cubic Laves phase LaNi2 | PBEsol | calculated density: 9.000 g/cm³ | nearest-neighbor distance averaged over all atoms: 2.704 Å | cell parameter a: 7.232 Å | average nearest-neighbor distance at the 16-coordinate La site: 3.032 Å [measured: a = 7.387 Å (MgCu2 type)]
TaNbSi (#156) | PBEsol | calculated density: 9.722 g/cm³ | nearest-neighbor distance averaged over all atoms: 2.539 Å | cell parameter a: 3.316 Å | cell length c: 5.415 Å | average nearest-neighbor distance at the 6-coordinate Si site: 2.541 Å
HfScCo4Si4 (Cmmm) | PBEsol | calculated density: 7.247 g/cm³ | nearest-neighbor distance averaged over all atoms: 2.345 Å | cell parameter a: 5.246 Å | lattice parameter b: 9.516 Å | cell length c: 5.246 Å | average distance d_avg from Sc to the 16 nearest atoms: 2.946 Å
TaV3 (#225) | PBEsol | calculated density: 9.761 g/cm³ | nearest-neighbor distance averaged over all atoms: 2.642 Å | cell parameter a: 6.101 Å | average distance d_avg from V to the 8 nearest atoms: 2.642 Å | average distance d_avg from Ta to the 8 nearest atoms: 2.642 Å
Al2Sn (Fm-3m) | r2SCAN | calculated density: 3.908 g/cm³ | nearest-neighbor distance averaged over all atoms: 2.877 Å | cell parameter a: 6.645 Å | average nearest-neighbor distance at the 4-coordinate Al site: 2.877 Å
D022 TaNi3 (#139) | PBEsol | calculated density: 12.46 g/cm³ | nearest-neighbor distance averaged over all atoms: 2.536 Å | cell parameter a: 3.586 Å | cell length c: 7.402 Å | average nearest-neighbor distance at the 12-coordinate Ni site: 2.563 Å [measured: a = 3.627, c = 7.455 Å (D022)]
ordered CdTe0.5Se0.5 (#115) | PBEsol | calculated density: 5.750 g/cm³ | nearest-neighbor distance averaged over all atoms: 2.695 Å | average distance d_avg from Te to the 4 nearest atoms: 2.788 Å | average distance d_avg from Se to the 4 nearest atoms: 2.664 Å
RbO (P63/mmc) | PBEsol | calculated density: 4.122 g/cm³ | nearest-neighbor distance averaged over all atoms: 2.198 Å | cell parameter a: 4.520 Å | cell length c: 9.240 Å | average nearest-neighbor distance at the 6-coordinate Rb site: 2.877 Å [measured: RbO (orthorhombic, Immm): density 3.8 g/cm³ (298 K)]
2H-CuAlO2 (P63/mmc) | PBEsol | calculated density: 5.134 g/cm³ | nearest-neighbor distance averaged over all atoms: 1.867 Å | cell parameter a: 2.848 Å | cell length c: 11.28 Å | average nearest-neighbor distance at the 6-coordinate Al site: 1.907 Å [measured: a = 2.863, c = 11.314 Å (delafossite, 2H); CuAlO2 (rhombohedral, R-3m): density 5.104 g/cm³ (X-ray)]
SnSi3 (P3m1) | PBEsol | calculated density: 3.622 g/cm³ | nearest-neighbor distance averaged over all atoms: 2.433 Å | cell parameter a: 4.015 Å | cell length c: 13.33 Å | average nearest-neighbor distance at the 4-coordinate Sn site: 2.540 Å
zircon-type ScPO4 | PBEsol | calculated density: 3.703 g/cm³ | nearest-neighbor distance averaged over all atoms: 1.646 Å | cell parameter a: 6.585 Å | cell length c: 5.787 Å | average distance d_avg from Sc to the 8 nearest atoms: 2.201 Å [measured: density 3.71 g/cm³ (pretulite, calculated from X-ray cell), a = 6.589, c = 5.806 Å (diffraction)]
MgB2C2 (#164) | PBEsol | calculated density: 3.164 g/cm³ | nearest-neighbor distance averaged over all atoms: 1.784 Å | cell parameter a: 2.817 Å | cell length c: 5.341 Å | average nearest-neighbor distance at the 4-coordinate B site: 1.706 Å
AgTi (#141) | PBEsol | calculated density: 7.793 g/cm³ | nearest-neighbor distance averaged over all atoms: 2.847 Å | cell parameter a: 4.095 Å | cell length c: 7.914 Å | average nearest-neighbor distance at the 12-coordinate Ti site: 2.864 Å
cubic ReO3 (Pm-3m), -1.2% biaxial strain in the (001) plane | PBEsol | calculated density: 7.559 g/cm³ | nearest-neighbor distance averaged over all atoms: 1.857 Å | minimum first-shell distance around Re: 1.851 Å | longest Re bond length in the first coordination shell: 1.877 Å | (001) out-of-plane strain: 0.207 % [measured: unstrained ReO3 (Pm-3m): density 7.43 g/cm³]
rock-salt HfC (Fm-3m), -1% biaxial strain in the (110) plane | PBEsol | calculated density: 13.13 g/cm³ | nearest-neighbor distance averaged over all atoms: 2.280 Å | minimum first-shell distance around C: 2.280 Å | longest C bond length in the first coordination shell: 2.298 Å | (110) out-of-plane strain: 0.524 % [measured: unstrained HfC (fcc, Fm-3m): density 12.67 g/cm³]
Mg3BiAs (#12) | PBEsol | calculated density: 4.859 g/cm³ | nearest-neighbor distance averaged over all atoms: 2.739 Å | cell parameter a: 15.90 Å | lattice parameter b: 4.501 Å | cell length c: 7.693 Å | interaxial angle β in the conventional cell: 117.6 degrees
AuCu3-type YIn3 (Pm-3m), -3% biaxial strain in the (001) plane | PBEsol | calculated density: 7.852 g/cm³ | nearest-neighbor distance averaged over all atoms: 3.131 Å | minimum first-shell distance around In: 3.131 Å | longest In bond length in the first coordination shell: 3.219 Å | (001) out-of-plane strain: 2.354 %
fcc Au | PBEsol | calculated density: 19.30 g/cm³ | nearest-neighbor distance averaged over all atoms: 2.883 Å | cell parameter a: 4.077 Å | average nearest-neighbor distance at the 12-coordinate Au site: 2.883 Å [measured: density 19.3 g/cm³ (native gold), a = 4.07 Å (face-centered cubic, 293 K, printed as angstrom, possibly old kX scale)]
VGa2 (#191) | PBEsol | calculated density: 7.462 g/cm³ | nearest-neighbor distance averaged over all atoms: 2.537 Å | cell parameter a: 4.324 Å | cell length c: 2.617 Å | average nearest-neighbor distance at the 3-coordinate Ga site: 2.496 Å
NbSiC (#129) | r2SCAN | calculated density: 6.191 g/cm³ | nearest-neighbor distance averaged over all atoms: 1.962 Å | cell parameter a: 3.258 Å | cell length c: 6.722 Å | average distance from the Si site to its first coordination shell: 1.868 Å
LuInO3 (#167) | r2SCAN | calculated density: 8.056 g/cm³ | nearest-neighbor distance averaged over all atoms: 2.069 Å | cell parameter a: 5.703 Å | cell length c: 14.83 Å | average nearest-neighbor distance at the 3-coordinate In site: 2.032 Å [measured: LuInO3 (P63cm): density 8.3 g/cm³]
VP (#194) | r2SCAN | calculated density: 4.971 g/cm³ | nearest-neighbor distance averaged over all atoms: 2.365 Å | cell parameter a: 3.378 Å | cell length c: 11.07 Å | average nearest-neighbor distance at the 6-coordinate V site: 2.393 Å [measured: VP (hexagonal, P63/mmc): density 5 g/cm³ (theoretical density)]
CdTe (#194) | PBEsol | calculated density: 7.272 g/cm³ | nearest-neighbor distance averaged over all atoms: 3.015 Å | cell parameter a: 4.239 Å | cell length c: 7.044 Å | minimum Cd–neighbor distance d_min: 3.015 Å [measured: CdTe (cubic, F-43m): density 5.87 g/cm³ (300 K)]
rock-salt NbC | PBEsol | calculated density: 7.908 g/cm³ | nearest-neighbor distance averaged over all atoms: 2.225 Å | cell parameter a: 4.450 Å | average distance d_avg from Nb to the 6 nearest atoms: 2.225 Å [measured: density 7.82 g/cm³ (cubic, theoretical (fully dense)), a = 4.47 Å (face centered cubic)]